| compound | symmetry | method | mean atomic volume [Å3/atom] | experiment |
|---|---|---|---|---|
| BiAs₃Se₆ | P2₁/m | r²SCAN+rVV10 | 25.7 | - |
| GaCr₃Se₆ | P3m1 | r²SCAN | 21.8 | - |
| PtGa2I6Cl2 | C2/m | r²SCAN+rVV10 | 36.0 | - |
| Ag2Cd3Cl8 | C2/m | r²SCAN+rVV10 | 24.2 | - |
| Cs3RbAg2Sb2 | Pm | r²SCAN+rVV10 | 39.9 | - |
| TlCr₂Br₆ | P-31m | r²SCAN+U+rVV10 | 30.6 | - |
| W₂Rh | I4/mmm | r²SCAN | 15.1 | - |
| La₅SnSb₄ | I4/m | r²SCAN+rVV10 | 34.9 | - |
| BaNiCuAs2 | I-4m2 | r²SCAN | 20.4 | - |
| FrCaAsO4 | P21/m | r²SCAN | 19.2 | - |
| Y3CoNi | C2/m | r²SCAN | 22.9 | - |
| C₈H₂CdCl₂O₄ | P2₁/c | r²SCAN+rVV10 | 12.6 | - |
| graftonite Fe3(PO4)2 | P21/c | r²SCAN+U | 11.7 | volume = 11.57 Å³/atom (diffraction) |
| TlCuSb₂S₄ | Cmcm | r²SCAN | 23.4 | - |
| C₁₂H₁₆Cl₄CuN₂ | C2/c | r²SCAN+rVV10 | 11.0 | - |
| Sr₂CoNpO₆ | P2₁/c | r²SCAN+U | 13.6 | - |
| La₂PtP | R-3m | r²SCAN+rVV10 | 27.1 | - |
| Ba₂PtAu | Amm2 | r²SCAN | 31.5 | - |
| ScVCo | Imma | r²SCAN | 14.7 | - |
| Mn2NbSe6 | C2/m | r²SCAN+rVV10 | 21.8 | - |
| GeSbS | C2/m | r²SCAN+rVV10 | 25.9 | - |
| CoNi₆Cu | P4/mmm | r²SCAN | 10.6 | - |
| K₂Na₂Sn₃S₈ | C2/c | r²SCAN+rVV10 | 25.5 | - |
| Co₃Al₃Si₄ | Im-3m | r²SCAN | 13.0 | - |
| Ce₃NdPm₂N₆ | C2/m | r²SCAN | 16.5 | - |
| Sr₂MgBiSb | Cmc2₁ | r²SCAN+rVV10 | 34.6 | - |
| Tl₂CrCl₃F | Cmmm | r²SCAN+U+rVV10 | 23.0 | - |
| Ca₆RuTe₂ | P-62m | r²SCAN+rVV10 | 29.4 | - |
| CaLa₂Rh | R-3m | r²SCAN | 36.8 | - |
| Fe5Ga | Cmmm | r²SCAN | 12.1 | - |
| Mg₂Pd₃Ag | Cmmm | r²SCAN | 15.8 | - |
| Sr₃Mg₃Ga₂ | Pnma | r²SCAN | 30.3 | - |